DFT results

Ti2MoN4 (space group Cmmm)
functional: r2SCAN meta-GGA
calculated density: 5.56 g/cm3
cohesive energy: 6.02 eV atom⁻¹
D(E_F): 0.38 per eV per atom

Pt2SnVSe6 (space group P21/m)
functional: r2SCAN+rVV10
remark: the magnetic order is undecided
highest magnetic moment on any atom: 1.45 μ_B
magnetization: 0.06 T
abs(P(E_F)): 38 %
energy of the lowest non-ferromagnetic order relative to the ferromagnetic state: 0.0 meV per magnetic atom

InZr2SiN5 (space group P2/c)
functional: r2SCAN meta-GGA
volume: 12.4 Å3/atom

MoAgAsS (space group P3m1)
functional: HSE06 hybrid DFT
calculated band gap: 0.56 eV

FeScAlCrTe6 (space group P21/m)
functional: r2SCAN+rVV10
volume: 29.3 Å3/atom

ZnInSnSb3 (space group P3m1), (0001) surface
functional: r2SCAN meta-GGA
surface energy γ: 0.37 J/m²

SrCu2F6 (space group Fmmm)
functional: r2SCAN meta-GGA
highest magnetic moment on any atom: 0.74 μ_B
magnetization: 0.00 T
energy of the lowest non-ferromagnetic order relative to the ferromagnetic state: -75 meV per magnetic atom

body-centered tetragonal niobium dioxide (space group I41/a)
functional: r2SCAN meta-GGA
volume: 11.8 Å3/atom
experimental value: volume = 11.72 Å³/atom (diffraction)

CoMnTe2 (space group P-4m2)
functional: r2SCAN+rVV10
calculated density: 6.04 g/cm3
energy above the convex hull of competing phases: 117 meV atom⁻¹
cohesive energy: 3.60 eV atom⁻¹

CuNiF6 (space group P-1)
functional: r2SCAN+U
calculated density: 4.55 g/cm3
energy above the convex hull of competing phases: 27 meV atom⁻¹

Cr2GaGe (space group P4/mmm)
functional: r2SCAN meta-GGA
highest magnetic moment on any atom: 3.47 μ_B
magnetization: 0.00 T
abs(P(E_F)): 0.00 %

HfFeCu2 (space group R3m)
functional: r2SCAN meta-GGA
calculated density: 10.78 g/cm3
energy above the convex hull of competing phases: 99 meV atom⁻¹
cohesive energy: 4.80 eV atom⁻¹
D(E_F): 0.63 per eV per atom

AgCuSbO4 (space group P2/c)
functional: r2SCAN+rVV10
highest magnetic moment on any atom: 0.67 μ_B
magnetization: 0.00 T
energy of the lowest non-ferromagnetic order relative to the ferromagnetic state: -21.5 meV per magnetic atom

CoInF7 (space group P1)
functional: r2SCAN+U+rVV10
ΔE_f: -2.17 eV atom⁻¹

ScInSb2 (space group C2221)
functional: r2SCAN+rVV10
total magnetic moment per atom: 0.00 μ_B/atom

ordered Sr0.375Ca0.625MnO3 (space group Pm)
functional: r2SCAN meta-GGA
calculated band gap: 1.30 eV

CuAuGe (space group Pnma)
functional: r2SCAN meta-GGA
ΔE_f: 0.08 eV atom⁻¹

Fe2CoNi2Pt (space group P4/mmm), (001) surface
functional: r2SCAN meta-GGA
surface energy γ: 2.29 J/m²

RhOSe (space group P21/c)
functional: r2SCAN+rVV10
ΔE_f: -0.51 eV atom⁻¹

FeSb3O6 (space group P21/c)
functional: r2SCAN+U+rVV10
volume: 14.9 Å3/atom

LaAuRuO4 (space group P2/c)
functional: r2SCAN meta-GGA
volume: 16.2 Å3/atom

dolomite CaMg(CO3)2 (space group R-3)
functional: HSE06 hybrid DFT
calculated band gap: 7.21 eV

GaAlS3 (space group Pnma)
functional: G0W0 from r2SCAN
calculated direct–fundamental quasiparticle gap difference (G₀W₀, electron–hole interaction neglected): 0.02 eV

ordered TiCo2Sn0.75Si0.25 (space group I4/mmm)
functional: r2SCAN meta-GGA
highest magnetic moment on any atom: 1.22 μ_B
magnetization: 0.44 T
abs(P(E_F)): 100 %
energy of the lowest non-ferromagnetic order relative to the ferromagnetic state: 120 meV per magnetic atom